Formula  Symmetry  Case  Functional  Remark  Result  measured
cristobalite-type BPO4  I-4  +0.5% biaxial strain in the (001) plane  r2SCAN  doubtful  directionally averaged hole effective mass (harmonic mean) 3.646 m₀  -
2H-SZn  -  +2% biaxial strain in the (0001) plane  GLLB-SC  -  directionally averaged hole effective mass (harmonic mean) 0.459 m₀  unstrained SZn (P63mc): hole mass 0.49 m_e (in the basal plane, top)
antifluorite Li2O  -  +1% biaxial strain in the (001) plane  LDA  -  directionally averaged hole effective mass (harmonic mean) 1.320 m₀; strain-induced change in total energy 0.926 meV/atom; average in-plane stress (σxx + σyy)/2 (tensile > 0) 2.421 GPa  -
rutile O2Sn  P42/mnm, tetragonal  at 6 GPa  PBEsol  -  directionally averaged hole effective mass (harmonic mean) 1.346 m₀; polycrystalline shear modulus in the Voigt-Reuss-Hill approximation 85.80 GPa; VRH Young's modulus 227.9 GPa; elastic stiffness constant C11 252.2 GPa; elastic stiffness constant C12 202.9 GPa  O2Sn (P42/mnm) at ambient pressure: Young's modulus 263 GPa (298 K), C12 177.2 GPa (single crystal); O2Sn (cassiterite (rutile structure), P42/mnm) at ambient pressure: shear modulus 101.8 GPa (298 K, isotropic average), C11 261.7 GPa (298 K)
BN  P-6m2, hexagonal  -4.5% biaxial strain in the (0001) plane, other dimensions held  LDA  doubtful  directionally averaged hole effective mass (harmonic mean) 0.819 m₀  -